Calculated properties

We ran rev-vdW-DF2 on FeCl2 [R-3m] and found that its electronic density of states near the Fermi level (within about 0.2 eV) is 0.809 states/eV per atom, its average band velocity magnitude at E$_F$ is 1.491 10⁵ m/s, its spin polarization near E$_F$ is -100 % and its max. atomic spin moment m$_s$ is 3.498 Bohr magnetons. Experimentally, it has an ordered moment of 4.5 μB (for Fe, neutron diffraction).
We ran PBE on PbZn$_2$Ge$_2$ [I4/mmm] and found that its electronic density of states near the Fermi level (within about 0.2 eV) is 0.300 states/eV per atom.
We ran PBEsol on BiNb$_2$AsS$_4$ [P$\bar{3}$m1] and found that its electronic density of states near the Fermi level (within about 0.2 eV) is 0.295 states/eV per atom.
When hexagonal Ni$_2$In (P = 2 GPa) is calculated with LDA (remark: doubtful), the electronic density of states near the Fermi level (within about 0.2 eV) is 0.639 states/eV per atom.
We ran PBEsol on Pt$_2$Pd$_3$Ge$_2$V$_3$ [P3m1] and found that its electronic density of states near the Fermi level (within about 0.2 eV) is 1.071 states/eV per atom, its spin polarization near E$_F$ is 18.80 % and its max. atomic spin moment m$_s$ is 1.387 Bohr magnetons.
We ran rev-vdW-DF2 on TaReS$_2$Se$_2$ [P$\bar{6}$m2] and found that its electronic density of states near the Fermi level (within about 0.2 eV) is 0.702 states/eV per atom, its spin polarization near E$_F$ is 18.89 % and its max. atomic spin moment m$_s$ is 0.359 Bohr magnetons.
When Ru$_3$SiGe$_4$ [P3m1] ((0001)-plane biaxial strain: -1.5%) is calculated with PBE+SOC, the electronic density of states near the Fermi level (within about 0.2 eV) is 0.726 states/eV per atom.
When Nb$_2$Mo$_2$CN$_3$ [P2/m] (uniaxial strain ε = -1% along [010]) is calculated with PBEsol, the electronic density of states near the Fermi level (within about 0.2 eV) is 0.278 states/eV per atom, the elastic strain energy is 1.719 meV/atom and the uniaxial stress (+ tensile, − compressive) is -5.330 GPa.